DFT results

GeSiN2O (P21), +1.5% biaxial strain in the (100) plane
functional: DFT (r2SCAN)
V/N: 13.1 Å³/atom

cubic CaMnO₃, under an applied pressure of 2.5 GPa
functional: DFT-PBEsol
V/N: 10.1 Å³/atom

Na6LiAgS4 (C2/m), -2% biaxial strain in the (010) plane
functional: DFT-PBEsol
V/N: 22.3 Å³/atom

RuNi intermetallic (No. 123)
functional: DFT (r2SCAN)
V/N: 12.1 Å³/atom

TaAl₅ intermetallic (No. 164)
functional: DFT (LDA)
V/N: 16.1 Å³/atom

BN (No. 187), initial structure: WC type
functional: DFT (LDA)
V/N: 5.7 Å³/atom
measured: BN (F-43m): volume 5.91 Å³/atom (diffraction)

lithium hafnium oxide (Li₈HfO₆) (No. 148), -1.2% (112̄0) biaxial strain
functional: PET-OMAD-S+D3(BJ) (machine-learned potential)
V/N: 8.3 Å³/atom

Pt₂GeSi (No. 26), +2% (001) biaxial strain
functional: PET-OMat-S (machine-learned potential)
V/N: 16.3 Å³/atom

magnesium zinc oxide (MgZnO₂) (No. 160), under an applied pressure of 12 GPa
functional: PET-OMat-S (machine-learned potential)
V/N: 11.3 Å³/atom

gamma-Y₂Si₂O₇ (No. 14), -1.5% (001) biaxial strain
functional: PET-OMat-S (machine-learned potential)
V/N: 13.0 Å³/atom
measured: unstrained Y2Si2O7 (C2/m): volume 12.91 Å³/atom (100 K, diffraction)

Ti₂PdAu intermetallic (No. 25), ε_[001] = +1.5%, uniaxial
functional: LAK
V/N: 16.8 Å³/atom

α-Ga₂O₃
functional: PET-OMat-S (machine-learned potential)
V/N: 10.1 Å³/atom
measured: Ga2O3 (C2/m): volume 10.44 Å³/atom (273 K, diffraction)